Simulation summary

Formula & Space group & Theory & Remark & E_f [eV atom⁻¹] & experimental value \\
\hline
HfO2 & #29 & PBE & doubtful: it includes the strain energy of another functional's geometry & -3.42 & HfO2 (monoclinic, P21/c): formation enthalpy -1140 kJ/mol (298 K) \\
Cu3SbSe4 & #121 & MACE-MPA-0 (machine-learned potential) & - & -0.19 & formation enthalpy -178.6 kJ/mol, or -0.2314 eV/atom (298 K, EMF) \\
Ni8SnGeSi6 & Amm2 & PBEsol & - & -0.42 & - \\
CaCr2O4 & Fd-3m & r²SCAN & doubtful: it includes the strain energy of another functional's geometry & -2.65 & CaCr2O4 (Pnma): formation enthalpy -1830 kJ/mol, or -2.71 eV/atom (298 K, thermochemical tables) \\